We ran r²SCAN+rVV10 on Y₂MnNiO₆ (space group C2/m, #12) and found that its largest spin moment on one atom is 2.750 μB. Measurements on Y2MnNiO6 (P21/c) find an ordered moment of 3.12 μB (for Mn, 10 K, neutron powder diffraction).

We ran HSE06 hybrid DFT on the Y₆Rh₅Cu (010) surface (space group Cmmm, #65) (d_slab = 21.5 Å) and found that its density of states within about 0.2 eV of the Fermi level is 0.442 states/eV per atom.

We ran r2SCAN meta-GGA on a sulfur dopant on a selenium site (site 2 of 2) in Y₈CuSe₇ (space group I4/mmm, #139) (1 in every 14 substituted) and found that its density of states within about 0.4 eV of the Fermi level is 0.427 states/eV per atom.

We ran GW (G0W0@r²SCAN) on a neutral cobalt-on-lithium antisite defect in LiZrCoGe (space group F4̄3m, #216) (calculated in a cell of 32 atoms) and found that its calculated widest gap near the Fermi level is 0.796 eV and its calculated gap between filled and empty levels is 0.796 eV.

We ran DFT (PBEsol) on HfAg₅ (space group P4/mmm, #123) and found that its bulk modulus is 119 GPa.

When the (11-20) surface of Ti2CAs (space group R-3m) (4.8 Å film) is calculated with HSE06 hybrid DFT (remark: doubtful: it includes the strain energy of another functional's geometry), the surface energy is 2.10 J/m2.

When a lead dopant on an aluminum site in P-Ti₃AlC (1 in every 8 substituted) is calculated with r2SCAN meta-GGA, the substitution energy is 0.68 eV.

We ran PET-MAD-S 1.6 (machine-learned potential) on a neutral Se-on-Te antisite in Ta4CuTe4Se4 (space group F-43m) (52-atom cell, from the pure elements) and found that its formation energy is -0.53 eV.

We ran HSE06 hybrid DFT on a neutral interstitial lithium atom in Y₃CuSiSe₇ (space group P6₃, #173) (24-atom cell, μ_i = μ_i(pure element)) (remark: doubtful: it includes the strain energy of another functional's geometry) and found that its formation energy is 0.79 eV.

We ran r²SCAN+D3(BJ) on a bromine dopant on a tellurium site (site 2 of 4) in InGa₇Te₄S₄ (space group P3m1, #156) (1 in every 12 substituted) and found that its substitution energy is 0.29 eV.

We ran HSE06 hybrid DFT on an iodine dopant on a selenium site (site 1 of 2) in Pd₅Se₄ (space group P2₁/c, #14) (1 in every 16 substituted) (remark: doubtful: it includes the strain energy of another functional's geometry) and found that its substitution energy is 0.57 eV.

We ran HSE06 hybrid DFT on the neutral oxygen self-interstitial in YNbO₄ (space group P2/c, #13) (calculated in a cell of 24 atoms) and found that its largest shift of a host atom is 0.495 Å.